* Ta2S5 [Cmmm]: MACE-MPA-0 (machine-learned potential) (remark: without LO-TO splitting) highest zone-center phonon 363 cm⁻¹
* HfZrO4 (hafnium zirconate) [Cmmm], shear strain of +6.75% between the [100] and [010] directions: SevenNet-l3i5+D3(BJ) (machine-learned potential) (remark: without LO-TO splitting) highest zone-center phonon 772 cm⁻¹
* B2 WMo [Pm-3m], uniaxially strained by -4.5% along [111], zero transverse strain: PBE (remark: without LO-TO splitting) highest zone-center phonon 222 cm⁻¹
* ZnO (zinc(II) oxide), (0001) plane strained biaxially by +3%: PET-MAD-S 1.6 (machine-learned potential) (remark: without LO-TO splitting) highest zone-center phonon 518 cm⁻¹; vs measured: unstrained ZnO (P63mc): highest zone-centre phonon 551.7 cm⁻¹ (single crystal, 10 K, inelastic neutron scattering)